When Nb-site In (In_Nb) in HfNbO₄ (P-4m2, No. 115) (1 in 4) is calculated with PBE, the electronic density of states near the Fermi level (within about 0.4 eV) is 0.226 states/eV per atom.
When SrSO3 (P21/m) is calculated with HSE06@PBE, the calculated widest DOS gap near the Fermi level E_F is 5.925 eV and the calculated gap between the highest occupied and lowest unoccupied levels is 5.925 eV.
We ran PBEsol on a neutral Sn-on-Pt antisite (Sn_Pt) in Pt₂Sn₃ (P6₃/mmc, No. 194) (30-atom cell) and found that its average outward displacement of the defect's nearest neighbors is 0.154 angstrom and its largest atomic shift in the host crystal is 0.229 angstrom.
When the (110) surface plane of PbLi₂Sn (Fm-3m, No. 225) (5.0 Å film) is calculated with PBEsol, the E_surf is 0.50 J m-2.
We ran PBEsol on ordered In₀.₂₅Ga₀.₇₅P (R3m, No. 160) and found that its lattice parameter along the a axis is 3.918 angstrom and its unit-cell edge length c is 38.54 angstrom.
When the (010) surface plane of calcium orthostannate (Pbam, No. 55) (9.7 Å film) is calculated with PBEsol, the E_surf is 1.32 J m-2.
We ran PBEsol on YScTa₂O₈ (P2, No. 3) and found that its crystallographic density D_x is 7.149 g/cm³, its mean nearest-neighbour (NN) spacing is 1.965 angstrom, its lattice parameter along the a axis is 4.961 angstrom, its unit-cell parameter b is 5.651 angstrom, its unit-cell edge length c is 5.178 angstrom and its ∠(a, c) of the conventional cell is 93.42 °.
We ran PBEsol on a neutral Ti-on-Zr antisite (Ti_Zr) in ordered Zr₀.₅Ti₀.₅O₂ (Pmc2₁, No. 26) (24-atom cell, from the pure elements) and found that its formation enthalpy is 0.60 eV.
When Nb₂V₂CN₃ (Imm2, No. 44) is calculated with MACE-MPA-0 (machine-learned potential), the enthalpy of formation is -0.73 eV/atom.
Experimentally, TiSi2 (Fddd) has a volume of 14.14 Å³/atom (diffraction). When C49 TiSi2 (Cmcm) is calculated with PBE, the V/N is 14.4 Å3/atom.
We ran HSE06@PBE on CdHgZnS₃ (P3m1, No. 156) and found that its calculated band gap is 1.37 eV.
We ran HSE06 on a (11-20) film of ScAlN2 (about 8 Å thick ({110} on the underlying cubic axes)) and found that its E_vac − E_VBM is 4.24 eV.
We ran HSE06@PBE on ordered Hg₀.₂₅Zn₀.₇₅S (Cm, No. 8) and found that its calculated band gap is 2.30 eV.
We ran PBE on the (110) surface of NbNO (I41md) (7.0 Å film) and found that its E_vac − E_VBM is 6.30 eV.
When the neutral N vacancy (V_N) (next to 6 Hf) in ordered Hf₀.₇₅Zr₀.₂₅N (Pm-3m, No. 221) (32-atom cell, from the pure elements) is calculated with optB88-vdW (remark: doubtful: it includes the strain energy of another functional's geometry), the formation enthalpy is 3.89 eV.
We ran PBEsol on Cs₂MnHF₅ (I4mm, No. 107) and found that its net magnetic moment μ is 0.33 μB per atom.
We ran LDA on the (11-20) surface plane of Ge₂SiC (P3m1, No. 156) (5.3 Å film) (remark: doubtful: it includes the strain energy of another functional's geometry) and found that its E_surf is 0.86 J m-2.
We ran PBE+D3 on an isolated sheet of BiSbSTe₂ (C2/m, No. 12) (1 layer) and found that its energy of cleavage is 0.31 J m-2.
When the (010) surface of HfZrO4 (P21/m) (7.2 Å film) is calculated with PBE, the E_vac − E_VBM is 5.95 eV.
Experiment gives CdAl2O4 (Fd-3m) a formation enthalpy of -1917 kJ/mol (298 K, Kubaschewski's thermochemical tables). When spinel cadmium aluminate (Fd-3m, No. 227) is calculated with PBE, the enthalpy of formation is -2.44 eV/atom.
As measured, GaAs (cubic, F-43m) has an electron affinity of 4.07 eV. When the (10-10) surface plane of wurtzite gallium arsenide (P6₃mc, No. 186) (6.9 Å film) is calculated with LDA, the electron affinity χ is 4.01 eV.
We ran PBE on Si substituting for Sb in Ga4P2AsSb (P3m1) (1 in 4) (remark: doubtful: the moment doesn't fit the electron count, so bands are partly filled on this k-mesh) and found that its net spin magnetisation per cell is 0.554 Bohr magnetons and its largest on-site spin moment is 0.051 Bohr magnetons.
When NbSi₂C₃ (P3m1, No. 156) is calculated with LDA, the electronic density of states near the Fermi level (within about 0.2 eV) is 0.501 states/eV per atom.
We ran PBE on a neutral Si-on-Ge antisite (Si_Ge) in ordered Si₀.₅Ge₀.₂₅Sn₀.₂₅ (P-4m2, No. 115) (32-atom cell) and found that its average outward displacement of the defect's nearest neighbors is -0.052 angstrom and its largest atomic shift in the host crystal is 0.052 angstrom.